Simulation summary

At the PET-OMat-S (machine-learned potential) level, the (010) surface of Ba4Sr2Ca3 (space group C2/m) (7.0 Å film) shows an E_surf of 0.30 J/m2. According to DFT (r2SCAN), Y substituting for Ca in Ca2Cu3O5 (space group Cmmm) (1 in 8) has an a of 3.863 Å, a b-axis lattice constant of 19.12 Å, a unit cell dimension c of 3.179 Å, an avg. dopant–NN distance (8 neighbors) of 2.416 Å and a relative change in mean atomic volume of 0.113 %. According to DFT (r2SCAN), Pb substituting for Mg in post-perovskite MgGeO3 (space group Cmcm) (1 in 6) (remark: doubtful: it includes the strain energy of another functional's geometry) has an energy of substitution of 5.86 eV. At the revPBE0 level, Bi_{Ag} in chalcopyrite silver aluminum selenide (1 in 8) (remark: doubtful) shows a calculated maximum gap around the Fermi energy of 1.661 eV. As measured, undoped AgAlSe2 (I-42d) has a band gap of 2.55 eV.